First-principles data

Task: estimate the LDA result for the (110) surface of LiGaS2 in Pna21 (10.1 Å film).
Answer: calculated VBM–CBM gap 1.8 eV
As measured, bulk LiGaS2 (orthorhombic Pna21) has a band gap of 4.15 eV (single crystal, optical absorption).

Q: What does PBE+D3(BJ) give for a (100) slab of CuSn4AuBi4 in C2 (9.9 Å film)?
A: The DOS near E_F (about ±0.2 eV) is 0.384 states/eV per atom.